Calculated properties

## ZnTlAlSe3Te (space group P1), -1.5% biaxial strain in the (001) plane
TASK results
calculated lowest direct band-gap energy E_dir: 1.238 eV

## Ga3 In1 P3 Sb1 (space group R3m), on the lattice of InAl3P3Sb
HSE06 results
calculated lowest direct band-gap energy E_dir: 0.321 eV

## B2 O6 Si1 Sr1 (space group R3̄), on the lattice of CaB2SiO6
HSE06 results
calculated lowest direct band-gap energy E_dir: 7.773 eV

## Al4 N3 P1 (space group Pm), +3% biaxial strain in the (001) plane
TPSS results
calculated lowest direct band-gap energy E_dir: 0.688 eV

## strontium telluride (space group P6₃/mmc), +2.4% uniaxial strain along [11-20], other dimensions held
GW (G0W0 from r2SCAN) results
calculated lowest direct band-gap energy E_dir: 3.592 eV
observed: unstrained SrTe (Fm-3m): smallest direct gap 3.6 eV (optical spectroscopy)

## B1 lead selenide
B3LYP results
calculated lowest direct band-gap energy E_dir: 1.123 eV
observed: smallest direct gap 0.29 eV (rocksalt, 300 K, direct)

## S6 Sn2 Zr1 (space group R3̄)
QSGW results
calculated lowest direct band-gap energy E_dir: 2.211 eV

## CuPt-ordered Ga2PAs (space group R3m)
LDA results
calculated lowest direct band-gap energy E_dir: 0.973 eV
observed: GaP0.5As0.5 (alloy, F-43m): smallest direct gap 2.04 eV (polycrystal, 1e+17 carriers per cm³, 300 K, electroreflectance)

## BaCuAs (space group P-6m2)
AM05 results
remark: doubtful: the gap is so narrow that the bands may be crossed or inverted
calculated lowest direct band-gap energy E_dir: 0.862 eV

## Cl1 N3 Pb1 (space group P2₁/m), +1.6% uniaxial strain along [001]
HSE06 results
calculated lowest direct band-gap energy E_dir: 3.849 eV

## In1 N4 Sc3 (space group Pm3̄m), at 6 GPa
GLLB-SC results
calculated lowest direct band-gap energy E_dir: 2.128 eV

## CdO (space group Fm-3m), +0.8% biaxial strain in the (001) plane
HISS results
calculated lowest direct band-gap energy E_dir: 3.330 eV
total energy per atom referenced to zero strain: 1.061 meV/atom
mean in-plane stress σ∥ (positive = tensile): 1.621 GPa
observed: unstrained CdO (rock salt, Fm-3m): smallest direct gap 2.3 eV